Calculated properties

SrH4O2Cl2 [C2/c], S substituting for Cl, 1 in 8 by r²SCAN+D3(BJ) -> substitutional energy 3.26 eV
intermetallic RuSn [Pm-3m], neutral H at an interstitial site (H_i), 32 atoms/cell by DFT (PBEsol) (remark: doubtful: the moment doesn't fit the electron count, so bands are partly filled on this k-mesh) -> net spin magnetization integrated over the cell 0.810 μB, maximum atom-resolved spin moment 0.071 μB
MnFeCoPt [P4mm], Ni substituting for Mn (next to 1 Co, 8 Fe and 5 Mn), 16.7% Ni by DFT (PBEsol) -> cell parameter a 2.730 Å, cell length c 19.61 Å, mean distance between the dopant and its 14 nearest neighbours 2.583 Å, lattice volume change on a per-atom basis 0.547 %
AgZn4 [I4/mmm] by hybrid DFT (HSE06) (remark: doubtful: it includes the strain energy of another functional's geometry) -> heat of formation 0.01 eV/atom
KNaC2 [Pnma], (010) surface, 10.9 Å film by hybrid DFT (HSE06) -> average nearest-neighbor distance ⟨d_NN⟩ 1.977 Å, slab thickness d between the centres of the outermost atoms 8.828 Å, minimum interatomic distance 1.254 Å
intermetallic RuIr2NiAl4(1 1 0) surface [P4mm], d_slab = 10.5 Å by DFT (PBEsol) -> vacuum work function 4.98 eV
L12 AuCu3 [Pm-3m], Ga substituting for Cu, 1 in 24 by SevenNet-l3i5 (machine-learned potential) -> substitutional energy -0.23 eV
GaBAl6N4As4 [P1] by hybrid DFT (HSE06) (remark: doubtful: it includes the strain energy of another functional's geometry) -> heat of formation -0.60 eV/atom
calcium ruthenium phosphide (CaRuP) [P4/nmm] by DFT (r2SCAN) -> cell parameter a 4.062 Å, cell length c 6.750 Å, crystal density 5.133 g cm⁻³, average nearest-neighbor distance ⟨d_NN⟩ 2.589 Å, minimum interatomic distance 2.370 Å
Au5CuBi [P4/mmm] by DFT (PBEsol) -> density of electronic states g(E) within roughly 0.4 eV on either side of the Fermi level 0.356 states/eV per atom
intermetallic AgAl5(10-10) surface [P-3m1], d_slab = 7.4 Å by hybrid DFT (HSE06) -> calculated E_gap 0.00 eV
Al5As3Sb2 [Imm2] by DFT (PBEsol) -> aggregate compressional wave velocity V_P 5.254 km s⁻¹, polycrystalline transverse sound velocity 2.947 km s⁻¹, elastic Debye temperature θ_D 332.6 K
nickel gold indium antimonide (Ni2AuInSb) [P3m1], (11-20) surface plane, d_slab = 8.5 Å by rVV10 (remark: doubtful: it includes the strain energy of another functional's geometry) -> specific surface energy 0.97 J/m^2
LaCuO3 [R-3c] by DFT (r2SCAN) -> cell volume per atom 11.5 Å^3/atom; vs experimental value: volume 11.54 Å³/atom (diffraction)
Pt4SSe7 [P3m1], neutral H interstitial, 36-atom cell, from the pure elements by BEEF-vdW (remark: doubtful: it includes the strain energy of another functional's geometry) -> E_form 0.93 eV
Mg2V2O7 [C2/m], (110) surface, 10.1 Å film by HISS -> E_vac − E_CBM 3.98 eV